Computed values

Within PET-OMAD-S (machine-learned potential), GaCaBa in P4/nmm, no. 129 is found to have a volume of 34.1 Å³/atom.
Within rVV10, GeSb$_2$Te$_4$ (GST124) in R3m, no. 160 (+2% biaxial strain in the (0001) plane) (remark: without LO-TO splitting) is found to have a highest zone-center phonon frequency of 163 cm-1. In the lab, GeSb2Te4 (alloy, R-3m) shows a highest zone-centre phonon of 172.5 cm⁻¹ (film, Raman scattering at 633 nm).
GaTlCl$_3$F$_3$ in P1, no. 1 was studied in DFT (r2SCAN) (remark: doubtful), where its hole mass (harmonic mean over directions) equals 1.867 m_e.
Within DFT (r2SCAN), KSrTlCl6 in P312 (remark: without LO-TO splitting) is found to have a highest zone-center phonon frequency of 241 cm-1.